We ran r²SCAN+rVV10 on Cu2MnSiSe4 [I-42m, no. 121] ((001) biaxial strain, ε = +0.8%) and found that its largest spin moment on one atom is 4.417 μB, its energy relative to the unstrained cell is 0.670 meV/atom and its mean in-plane stress, positive in tension is 0.632 GPa.
When CsSnSb [R3m, no. 160] is calculated with SCAN, the calculated band gap is 0.28 eV.
When copper(II) metasilicate [Pmma, no. 51] ((001) biaxial strain, ε = -1%) is calculated with rVV10 (remark: not the ground state), the calculated band gap is 0.45 eV. When unstrained CuSiO3 (dehydrated dioptase, R-3) is measured, the band gap is 3.52 eV (powder, 300 K, UV-VIS reflectance).
We ran rSCAN on Cu2CdPbS4 [I-42m, no. 121] and found that its density of states within about 0.2 eV of the Fermi level is 0.196 states/eV per atom.
We ran WC on ytterbium oxide selenide [P-3m1, no. 164] and found that its calculated band gap is 0.00 eV.
We ran DFT (r2SCAN) on ScAlN2 [Pmmm, no. 47] and found that its shear modulus (Hill average) is 174.8 GPa, its Young's modulus (Hill average) is 420.9 GPa, its Poisson's ratio (Hill average) is 0.204, its longitudinal speed of sound in a polycrystal is 10.59 km/s and its transverse speed of sound in a polycrystal is 6.460 km/s.
We ran hybrid DFT (HSE06) on CuAu2BiSe4 [I-42m, no. 121] and found that its formation energy is -0.05 eV per atom.
We ran SG4 on InGa4Sb5 [R3m] (+2.4% biaxial strain in the (0001) plane) and found that its volume is 30.6 Å³ per atom.
We ran DFT (r2SCAN) on InGa2Al3As4Sb2 [Cm, no. 8] (under uniaxial strain of +3% in the [100] direction) and found that its energy relative to the unstrained cell is 6.746 meV/atom and its uniaxial stress, positive in tension is 2.794 GPa.
When PbBiF5 [C2/c] is calculated with DFT (PBEsol), the density is 5.790 g/cm³, the mean distance to the nearest neighbour is 2.267 Å, the lattice constant a is 10.13 Å, the lattice constant b is 7.377 Å, the lattice constant c is 8.676 Å and the β of the conventional cell is 115.2 °.
We ran hybrid DFT (HSE06) on Li2YSbTe2Se2 [P2/m] (remark: doubtful: it includes the strain energy of another functional's geometry) and found that its energy of mixing from Li2YSbTe4 and Li2YSbSe4 in the P2/m structure is 46.02 meV/atom.
We ran BLYP on MoCuNi2 [Pmm2, no. 25] and found that its density of states within about 0.2 eV of the Fermi level is 1.013 states/eV per atom and its mean Fermi velocity is 2.764 10⁵ m/s.
When Lu2B2O4SeS [Cm, no. 8] is calculated with AK13, the calculated band gap is 3.76 eV.
When Li2NaZnF6 [Fm-3m] is calculated with SevenNet-0 (machine-learned potential) (remark: without LO-TO splitting), the highest zone-center phonon is 501 cm⁻¹.
When Ta2Mn [P21/m] is calculated with rev-vdW-DF2, the density of states within about 0.2 eV of the Fermi level is 0.956 states/eV per atom.
We ran hybrid DFT (HSE06) on strontium tin oxide [C2/m, no. 12] and found that its volume is 14.9 Å³ per atom. As measured, SrSnO3 (Pnma) has a volume of 13.07 Å³/atom (diffraction).